First-principles data

[DFT-PBE] InAlPSb (P3m1), -2.4% biaxial strain in the (10-10) plane: cell volume per atom = 27.1 Å³ per atom
[rev-vdW-DF2] Mo2SSeTe2 (P-6m2), P-6m2 order with 14% unlike pairs: cell volume per atom = 22.2 Å³ per atom
[PET-OMat-S (machine-learned potential)] rhombohedral Mn3CrGe4 (R3), uniaxial [0001] strain of -1.2%: cell volume per atom = 13.8 Å³ per atom
[MACE-MPA-0 (machine-learned potential)] SrZnS2 (R-3m): cell volume per atom = 21.7 Å³ per atom
[MACE-MPA-0 (machine-learned potential)] monoclinic ZnMgO2 (Cm), Cm ordering, 56% unlike pairs: cell volume per atom = 12.3 Å³ per atom
[DFT-PBE] monoclinic ZrO2 (P2_1/c): cell volume per atom = 12.0 Å³ per atom [expt.: volume 11.88 Å³/atom (diffraction)]
[CHGNet 0.3.0 (machine-learned potential)] trigonal Cr2Te3 (P-31c), +1% (0001) biaxial strain: cell volume per atom = 25.9 Å³ per atom [expt.: unstrained Cr2Te3 (P-31c): volume 24.27 Å³/atom (diffraction)]
[DFT-PBEsol] tetragonal Hf2SnBaO6 (P4/mmm): cell volume per atom = 14.1 Å³ per atom
[DFT-PBE] AuSbSSe (Amm2): cell volume per atom = 22.6 Å³ per atom
[DFT-PBEsol] CoPd (R-3m), +1.5% biaxial strain in the (10-10) plane: cell volume per atom = 13.0 Å³ per atom
[SevenNet-l3i5 (machine-learned potential)] tetragonal ZrHfLaLiO6 (I-4): cell volume per atom = 13.6 Å³ per atom
[PBE+D3] orthorhombic Sn3CdO4 (Pmm2): cell volume per atom = 18.6 Å³ per atom
[DFT-PBE] rhombohedral ZnMg3O4 (R3m), +1% (0001) biaxial strain: cell volume per atom = 10.0 Å³ per atom
[DFT (LDA)] trigonal AlGa2N3 (P3m1): cell volume per atom = 10.8 Å³ per atom
[MACE-MPA-0+D3(BJ) (machine-learned potential)] tetragonal Ti2SrPbO6 (P4mm): cell volume per atom = 12.3 Å³ per atom
[PET-MAD-S 1.6 (machine-learned potential)] orthorhombic Ta3As5 (Pmmm), pressurized to 12 GPa: cell volume per atom = 15.8 Å³ per atom